Calculated properties

rhombohedral bismuth triselenide, two-dimensional crystal, 1-layer-thick film by LDA → calculated E$_{g}$ 0.8 eV; vs experiment: Bi2Se3 (tetradymite-type layered, R-3m): optical gap 0.58 eV (few layers, film, 4 layers, optical absorption)
Pd, (311) film, about 10 Å thick, with Co for the outermost Pd by PBE → calculated E$_{g}$ 0.0 eV
MgZnO$_{2}$ [P3m1], (11$\bar{2}$0)-oriented surface, 6.5-Å-thick slab by HSE06@PBE → calculated E$_{g}$ 4.0 eV; vs experiment: Mg0.5Zn0.5O (alloy): band gap 4.5 eV (film, metastable solid solution)
InGaSe$_{2}$ [R3m], two-dimensional crystal, 1-layer-thick film by HSE06 → calculated E$_{g}$ 2.5 eV
InGa$_{2}$N$_{3}$ [Cm], (010)-oriented surface, 10.0-Å-thick slab by HSE06@PBE → calculated E$_{g}$ 1.7 eV
In$_{3}$Al$_{3}$P$_{3}$Sb$_{2}$As [P31m], (10$\bar{1}$0)-oriented surface, 12.6-Å-thick slab by B3LYP → calculated E$_{g}$ 1.7 eV
In3Se2S [Cm], sheet, 1 layer by PBE+D4 → calculated E$_{g}$ 1.7 eV
Sb$_{3}$GaSe$_{4}$Te$_{2}$ [Cm] by PBE+D3(BJ) (remark: doubtful: the gap is so narrow that the bands may be crossed or inverted) → calculated E$_{g}$ 0.0 eV
Pb2BiSb3O6S6 [P1] by HSE06@PBE → calculated E$_{g}$ 1.3 eV
alpha-wolfram, (110)-oriented surface, 4.5-Å-thick slab by RPBE → calculated E$_{g}$ 0.0 eV; vs experiment: bulk W (Im-3m): band gap 0 eV (a metal, no gap)
CdBiS2Br [C2/m] by LDA → calculated E$_{g}$ 1.6 eV
B1 lithium chloride, (001)-oriented surface, 15.4-Å-thick slab by PBE → calculated E$_{g}$ 5.9 eV; vs experiment: bulk LiCl (Fm-3m): band gap 9.5 eV (approximate, exciton absorption not clearly separated, optical absorption)
zinc-blende MgSe [F-43m], (110) surface, 12.6 Å film by HSE06@PBE → calculated E$_{g}$ 3.7 eV; vs experiment: bulk MgSe (zinc blende, F-43m): band gap 4.05 eV (300 K)
WS2 [P63/mmc], sheet, 2 layers by PBE → calculated E$_{g}$ 1.4 eV; vs experiment: WS2 (P63/mmc): optical gap 2.01 eV (nanostructure, 1 layer, photoluminescence)
Bi$_{2}$Sb$_{2}$SeTe$_{5}$ [Pm], two-dimensional crystal, 2-layer-thick film by HSE06@PBE → calculated E$_{g}$ 0.8 eV
Cu$_{3}$Ni [Pm$\bar{3}$m] by r²SCAN+rVV10 → calculated E$_{g}$ 0.0 eV; vs experiment: Cu0.75Ni0.25 (alloy, Fm-3m): band gap 0 eV (metallic, no gap)
MgCrPCl [Pmm2] by PBEsol → calculated E$_{g}$ 0.0 eV
CrSiS$_{3}$, two-dimensional crystal by HSE06 (remark: not the ground state; doubtful: the step to a band edge, which was taken from another method's bands, may not hold here) → calculated E$_{g}$ 2.2 eV
zinc telluride (ZnTe) [F$\bar{4}$3m] by PBEsol → calculated E$_{g}$ 1.3 eV; vs experiment: band gap 2.3 eV (bulk)
niobia (Nb$_{2}$O$_{5}$) [P2$_{1}$/m], two-dimensional crystal, 2-layer-thick film by HSE06@PBE → calculated E$_{g}$ 4.7 eV; vs experiment: bulk Nb2O5 (phase not stated): band gap 3.49 eV (approximate)
ScGaN$_{2}$ [R$\bar{3}$m] by r²SCAN0 → calculated E$_{g}$ 3.8 eV
MnRh [Pm-3m] by PBE → calculated E$_{g}$ 0.0 eV
WMo$_{2}$S$_{3}$Se$_{3}$ [Cm] by optB88-vdW → calculated E$_{g}$ 0.7 eV
Al2SbAs [P-4m2] by GW (G₀W₀@PBEsol) → calculated E$_{g}$ 1.2 eV